Computed values

| crystal | space group | system | theory | remark | result | experimental value |
|---|---|---|---|---|---|---|
| (100) SrIrSi surface | P4/nmm, no. 129 | 6.1 Å film | r2SCAN | - | electronic density of states near the Fermi level (within about 0.2 eV) 0.431 states/eV per atom | - |
| ScCu2O4 | I41/a, no. 88 | neutral interstitial H, 28-atom cell, from the pure elements | r2SCAN+D3(BJ)-ATM | doubtful: it includes the strain energy of another functional's geometry | E_f -0.27 eV | - |
| (11-20) Ba2AuN surface | R-3m, no. 166 | 6.0 Å film | r2SCAN | - | ionization energy 2.76 eV | - |
| Cu2SnCl6 | - | neutral Sn vacancy defect in a sheet, 36-atom cell, from the pure elements | r2SCAN+D3(BJ)-ATM | doubtful: it includes the strain energy of another functional's geometry | E_f 2.35 eV | - |
| VSe2 | P63/mmc | sheet, 4 layers | HSE06+D3(BJ) | doubtful | E_vac − EF 5.58 eV | VSe2 (P-3m1): work function 5 eV (film, 1 layer, 300 K, synchrotron photoemission) |
| CaZr2Pd9 | P4/mmm, no. 123 | - | optPBE-vdW | - | electronic density of states near the Fermi level (within about 0.4 eV) 0.420 states/eV per atom | - |
| (11-20) CdInPSe surface | R3m, no. 160 | 6.3 Å film | HSE06 | - | mean nearest-neighbor separation 2.540 angstrom; separation of the film's two opposite outermost atomic planes 4.623 angstrom; minimum nearest-neighbour distance 2.482 angstrom | - |
| IrCo4 | I4/m | (110) surface, 7.9 Å film | r2SCAN | - | E_vac − EF 4.32 eV | - |
| NbS2 | R3m | sheet, 4 layers | HSE06+D3(BJ) | - | E_vac − EF 5.41 eV | - |
| (010) FeNb2O6 surface | C2/m, no. 12 | 3.7 Å film | PBEsol+DMFT | - | largest persistent d-electron local moment in the paramagnet 3.851 Bohr magnetons; instantaneous d-shell moment (maximum over sites) 3.874 Bohr magnetons | - |
| NiBiTe | Pmn21, no. 31 | - | optB86b-vdW | - | electronic density of states near the Fermi level (within about 0.4 eV) 0.538 states/eV per atom | - |
| VTe2 | R3m, no. 160 | 2D slab, 1 layer | vdW-DF2 | - | net magnetization 0.33 Bohr magnetons per atom | - |